Computed values

| crystal | symmetry | system | theory | remark | result | experimental value |
|---|---|---|---|---|---|---|
| SnSi2O6 | C2 | on the lattice of TiSi2O6 | r²SCAN+rVV10 | - | CBM effective mass 0.56 m_e | - |
| GeSb2S2Te2 | I-4m2 | - | PET-OMat-S (machine-learned potential) | without LO-TO splitting | ω_max(Γ) 230 cm^-1 | - |
| CdP₂ | I4₁22, #98 | +1.5% shear deformation between [110] and [001] | GLLB-SC | - | calculated minimum direct band gap 2.013 eV | unstrained CdP2 (P43212): band gap 2.02 eV (single crystal, 293 K) |
| ordered AlSe₀.₅S₀.₅ | P3m1, #156 | - | HSE06@PBE | - | calculated Eg 1.98 eV | - |